AlCuNiZn [F-43m], lattice parameters set to PdCuZnAl values
functional: DFT (r2SCAN)
magnetic moment: 0.00 Bohr magnetons per atom

CoPd$_2$RuSi$_2$ [P-4m2]
functional: r²SCAN+rVV10
magnetic moment: 0.34 Bohr magnetons per atom

CoCu$_2$NPd [P4/mmm], -4.5% isotropic strain within the (001) plane
functional: r²SCAN+SOC
magnetic moment: 0.36 Bohr magnetons per atom

Ti2FeIr2PtAl2 [P-4m2]
functional: LAK
magnetic moment: 0.13 Bohr magnetons per atom

CrW2CN2 [C2], at 5 GPa
functional: DFT (PBEsol)
magnetic moment: 0.10 Bohr magnetons per atom

BaFeO$_6$S [P312]
functional: PBEsol+SOC
magnetic moment: 0.22 Bohr magnetons per atom

Ca$_2$FeN$_2$ [C2/m]
functional: SOGGA
remark: not the ground state
magnetic moment: 0.39 Bohr magnetons per atom

RhV [Pm-3m]
functional: AM05
magnetic moment: 0.79 Bohr magnetons per atom

Ni$_2$Si [Fm-3m], lattice parameters set to Ir$_2$Si values
functional: hybrid DFT (HSE06)
magnetic moment: 0.00 Bohr magnetons per atom

F$_6$MnRb$_2$V [Fm-3m]
functional: HLE16
magnetic moment: 0.20 Bohr magnetons per atom

NiMoF6 [R-3]
functional: DFT (PBEsol)
magnetic moment: 0.00 Bohr magnetons per atom

As$_2$CrZr [P-3m1]
functional: optPBE-vdW
magnetic moment: 0.00 Bohr magnetons per atom

CrF$_5$Rb$_2$ [P4/mmm], +3% isotropic strain within the (001) plane
functional: hybrid DFT (HSE06)
magnetic moment: 0.00 Bohr magnetons per atom

CoRh$_4$ [C2/m]
functional: v2-sregTM
magnetic moment: 0.40 Bohr magnetons per atom

CrK$_3$Mo$_2$O$_6$ [C2/m]
functional: DFT (PBEsol)
remark: not the ground state
magnetic moment: 0.25 Bohr magnetons per atom

fct FePt, at p = 12 GPa
functional: SCAN
magnetic moment: 1.72 Bohr magnetons per atom
expt.: FePt (P4/mmm) at ambient pressure: net moment = 1.7 μB/atom